Simulation summary

formula & symmetry & system & method & remark & result & expt. \\
\hline
hcp Li & P6$_3$/mmc, no. 194 & - & GGA-PBEsol & - & mass per unit volume 0.566 g/cm^3; lattice parameter a 3.068 Å & density = 0.544 g/cm³ (hcp, 78 K, X-ray diffraction), a = 3.111 Å (alpha, hcp (Mg type), below 72 K) \\
hexagonal AlLa$_2$O$_6$Sc & P-6m2, no. 187 & - & GGA-PBEsol & - & mass per unit volume 5.258 g/cm^3; average nearest-neighbor distance 2.041 Å; lattice parameter a 3.725 Å; lattice parameter c 11.71 Å; average nearest-neighbor distance at the 6-coordinate La site 2.389 Å & - \\
rhombohedral GeO$_4$Sn & R-3m, no. 166 & - & r²SCAN & - & mass per unit volume 2.878 g/cm^3; average nearest-neighbor distance 1.768 Å; lattice parameter a 5.929 Å; lattice parameter c 29.03 Å; average nearest-neighbor distance at the 4-coordinate Ge site 1.721 Å & - \\
triclinic Ge$_3$N$_8$SiSn$_4$ & P1, no. 1 & - & GGA-PBE & - & mass per unit volume 5.134 g/cm^3; average nearest-neighbor distance 1.902 Å; lattice parameter a 5.471 Å; b 6.384 Å; lattice parameter c 7.986 Å; average nearest-neighbor distance at the 4-coordinate Sn site 2.506 Å & - \\
CdGeS3 & R3m & - & PBE+D3(BJ) & - & mass per unit volume 4.722 g/cm^3; average nearest-neighbor distance 2.495 Å; lattice parameter a 3.604 Å; lattice parameter c 26.37 Å; average nearest-neighbor distance at the 3-coordinate Cd site 2.509 Å & - \\
Pb3ZrHf2O9 & P-3m1 & - & GGA-PBE & - & mass per unit volume 9.299 g/cm^3; average nearest-neighbor distance 2.238 Å; lattice parameter a 5.890 Å; lattice parameter c 7.214 Å; average nearest-neighbor distance at the 6-coordinate Hf site 2.076 Å & - \\
orthorhombic CdO$_2$Sn & Cmc2$_1$, no. 36 & - & rVV10 & - & mass per unit volume 6.885 g/cm^3; average nearest-neighbor distance 2.159 Å; lattice parameter a 4.599 Å; b 5.109 Å; lattice parameter c 10.80 Å; average nearest-neighbor distance at the 4-coordinate Cd site 2.365 Å & - \\
orthorhombic CrSn$_2$ & Fddd, no. 70 & - & GGA-PBE & not the ground state & mass per unit volume 8.065 g/cm^3; average nearest-neighbor distance 2.777 Å; lattice parameter a 5.443 Å; b 9.510 Å; lattice parameter c 18.42 Å; average nearest-neighbor distance at the 10-coordinate Cr site 2.798 Å & a = 5.424, b = 9.428, c = 18.47 Å (diffraction, on the paper's own axes) \\
trigonal Ca$_6$O$_4$SSe & P-3m1, no. 164 & - & GGA-PBEsol & - & mass per unit volume 3.478 g/cm^3; average nearest-neighbor distance 2.505 Å; lattice parameter a 3.581 Å; lattice parameter c 17.86 Å; avg. 1NN shell distance (Ca site) 2.507 Å & - \\
monoclinic Ag$_3$Cu$_5$O$_4$ & C2, no. 5 & - & r²SCAN & - & mass per unit volume 6.610 g/cm^3; average nearest-neighbor distance 1.897 Å; lattice parameter a 5.918 Å; b 6.641 Å; lattice parameter c 9.036 Å; interaxial angle β in the conventional cell 93.76 deg & - \\
hexagonal GeS & P6$_3$/mmc, no. 194 & - & rev-vdW-DF2 & - & mass per unit volume 4.275 g/cm^3; average nearest-neighbor distance 2.736 Å; lattice parameter a 3.734 Å; lattice parameter c 6.737 Å; shortest distance between germanium and a neighbouring atom 2.736 Å & GeS (amorphous): density = 3.31 g/cm³ (red-brown form, specific gravity) \\
monoclinic Ge$_4$HfSi$_4$Ti$_3$ & C2, no. 5 & - & r²SCAN & - & mass per unit volume 6.512 g/cm^3; average nearest-neighbor distance 2.574 Å; lattice parameter a 8.508 Å; b 4.974 Å; lattice parameter c 8.736 Å; interaxial angle β in the conventional cell 90.05 deg & - \\
tetragonal O$_6$Sn$_2$TiZr & P4/mmm, no. 123 & - & GGA-PBEsol & - & mass per unit volume 6.016 g/cm^3; average nearest-neighbor distance 2.129 Å; lattice parameter a 4.040 Å; lattice parameter c 7.992 Å; average nearest-neighbor distance at the 12-coordinate Sn site 2.847 Å & - \\
A15 GaNb$_3$ & - & under uniaxial strain of +3% in the [001] direction & GGA-PBE & - & mass per unit volume 8.255 g/cm^3; average nearest-neighbor distance 2.635 Å; shortest Ga–X distance (X in the first shell) 2.882 Å; distance from gallium to the furthest atom in its first coordination sphere 2.943 Å; average strain perpendicular to the loading direction -0.925 % & - \\
orthorhombic Nb$_3$O$_8$Ta & Cmmm, no. 65 & - & r²SCAN & - & mass per unit volume 6.886 g/cm^3; average nearest-neighbor distance 1.996 Å; lattice parameter a 6.864 Å; b 6.972 Å; lattice parameter c 5.923 Å; average nearest-neighbor distance at the 6-coordinate Ta site 2.014 Å & - \\
TiNbCu4 & F-43m & +3% biaxial strain in the (001) plane & DFT-LDA & - & mass per unit volume 8.316 g/cm^3; average nearest-neighbor distance 2.502 Å; shortest Ti–X distance (X in the first shell) 2.735 Å; distance from titanium to the furthest atom in its first coordination sphere 2.950 Å; strain along the (001) plane normal -3.240 % & - \\
diamond cubic Si & Fd-3m & - & r²SCAN & - & mass per unit volume 2.312 g/cm^3; average nearest-neighbor distance 2.357 Å; lattice parameter a 5.444 Å; average nearest-neighbor distance at the 4-coordinate Si site 2.357 Å & density = 2.33 g/cm³ (diamond type), a = 5.43 Å (face-centred cubic) \\
rhombohedral AlIn$_4$Sb$_5$ & R3m, no. 160 & - & GGA-PBE & - & mass per unit volume 5.168 g/cm^3; average nearest-neighbor distance 2.815 Å; lattice parameter a 4.636 Å; lattice parameter c 56.71 Å; average nearest-neighbor distance at the 4-coordinate Sb site 2.839 Å & - \\
hexagonal RuSi & P6$_3$/mmc, no. 194 & - & GGA-PBE & - & mass per unit volume 6.250 g/cm^3; average nearest-neighbor distance 2.350 Å; lattice parameter a 4.070 Å; lattice parameter c 4.784 Å; shortest distance between ruthenium and a neighbouring atom 2.350 Å & RuSi (cubic): density = 8.246 g/cm³ \\
LiTl2InF6 & Fm-3m & +2% uniaxial strain along [001] & GGA-PBE & - & mass per unit volume 6.768 g/cm^3; average nearest-neighbor distance 2.298 Å; shortest In–X distance (X in the first shell) 2.119 Å; distance from indium to the furthest atom in its first coordination sphere 2.120 Å; average strain perpendicular to the loading direction -0.838 % & - \\
tetragonal Au$_2$NNa & P4/mmm, no. 123 & - & GGA-PBEsol & - & mass per unit volume 8.546 g/cm^3; average nearest-neighbor distance 2.164 Å; lattice parameter a 4.144 Å; lattice parameter c 4.875 Å; average nearest-neighbor distance at the 2-coordinate Na site 2.438 Å & - \\
rhombohedral La$_2$O$_6$PbZr & R32, no. 155 & - & GGA-PBEsol & - & mass per unit volume 6.564 g/cm^3; average nearest-neighbor distance 2.174 Å; lattice parameter a 6.191 Å; lattice parameter c 15.37 Å; average nearest-neighbor distance at the 6-coordinate La site 2.398 Å & - \\
orthorhombic Ge$_3$Mo$_2$Si$_5$Ti$_2$ & Amm2, no. 38 & - & r²SCAN & - & mass per unit volume 6.234 g/cm^3; average nearest-neighbor distance 2.632 Å; lattice parameter a 9.241 Å; b 4.610 Å; lattice parameter c 8.078 Å; average nearest-neighbor distance at the 10-coordinate Ti site 2.668 Å & - \\
orthorhombic AlAs$_4$B$_3$ & Imm2, no. 44 & - & PBE+D3(BJ) & - & mass per unit volume 3.929 g/cm^3; average nearest-neighbor distance 2.013 Å; lattice parameter a 3.520 Å; b 13.76 Å; lattice parameter c 6.269 Å; avg. 1NN shell distance (As site) 2.017 Å & - \\
rhombohedral MoN$_2$Zr & R-3m, no. 166 & - & GGA-PBE & - & mass per unit volume 8.068 g/cm^3; average nearest-neighbor distance 2.226 Å; lattice parameter a 3.194 Å; lattice parameter c 15.04 Å; average nearest-neighbor distance at the 6-coordinate Zr site 2.237 Å & - \\
tetragonal NbO$_6$SnSr$_2$ & P4/mmm, no. 123 & - & DFT-LDA & - & mass per unit volume 6.184 g/cm^3; average nearest-neighbor distance 2.171 Å; lattice parameter a 5.689 Å; lattice parameter c 4.006 Å; average nearest-neighbor distance at the 6-coordinate Sn site 2.013 Å & - \\
Ge2BiSbTe5 & P1 & P1 order with 56% unlike pairs & GGA-PBEsol & - & mass per unit volume 6.678 g/cm^3; average nearest-neighbor distance 2.851 Å; lattice parameter a 7.392 Å; b 7.455 Å; lattice parameter c 11.23 Å & - \\
Cd4SSeTe2 & No. 12 & - & GGA-PBE & - & mass per unit volume 6.721 g/cm^3; average nearest-neighbor distance 2.856 Å; lattice parameter a 13.93 Å; b 4.115 Å; lattice parameter c 7.144 Å; interaxial angle β in the conventional cell 99.94 deg & - \\
Ti4IrAu3 & P4/mmm & - & GGA-PBEsol & - & mass per unit volume 12.54 g/cm^3; average nearest-neighbor distance 2.721 Å; lattice parameter a 6.652 Å; lattice parameter c 2.916 Å; average nearest-neighbor distance at the 14-coordinate Au site 2.967 Å & - \\
cubic pyrochlore Cd$_2$Nb$_2$O$_7$ & - & - & GGA-PBEsol & - & mass per unit volume 6.226 g/cm^3; average nearest-neighbor distance 2.041 Å; lattice parameter a 10.37 Å; average nearest-neighbor distance at the 6-coordinate Nb site 1.964 Å & density = 6.2 g/cm³ (cubic), a = 10.372 Å (cubic, 298 K) \\
tetragonal B$_2$Fe$_5$Ge & I4/mcm, no. 140 & - & GGA-PBE & - & mass per unit volume 7.537 g/cm^3; average nearest-neighbor distance 2.120 Å; lattice parameter a 5.574 Å; lattice parameter c 10.59 Å; average nearest-neighbor distance at the 10-coordinate Ge site 2.468 Å & - \\
orthorhombic CdHgS$_2$ & Pmn2$_1$, no. 31 & - & GGA-PBEsol & - & mass per unit volume 6.221 g/cm^3; average nearest-neighbor distance 2.532 Å; lattice parameter a 4.152 Å; b 7.169 Å; lattice parameter c 6.763 Å; average nearest-neighbor distance at the 4-coordinate S site 2.538 Å & - \\